## TaHfAlO6 (P42nm, No. 102)
DD-r²SCANH results
computed direct gap E_g,dir: 5.347 eV

## β-Ti4Bi2O11, +0.5% uniaxial deformation along [010]
DFT-HSE06 results
computed direct gap E_g,dir: 4.016 eV
strain-induced change in total energy: 0.240 meV/atom
σ (uniaxial, tension positive): 1.258 GPa

## GaAl4P3Se3 (Pmm2, No. 25)
evGW0@r²SCAN results
computed direct gap E_g,dir: 2.193 eV

## AlGa2N3 (I-4m2, No. 119), -0.75% (110) biaxial strain
DFT-r2SCAN results
computed direct gap E_g,dir: 2.928 eV
measured: AlGa2N3 (alloy, P63mc): band gap = 4.09 eV (film, photoluminescence peak)

## AlSc2InSb4 (R3m, No. 160)
HISS results
computed direct gap E_g,dir: 1.584 eV

## ZnBeS2 (R3m, No. 160), ε_biax = +1.6% in the (0001) plane, all other strains zero
DFT-HSE06 results
computed direct gap E_g,dir: 4.391 eV

## Zr2CN4 (P-3m1, No. 164)
HLE17 results
computed direct gap E_g,dir: 2.655 eV

## SrSiF6 (R-3, No. 148)
B3LYP results
computed direct gap E_g,dir: 9.477 eV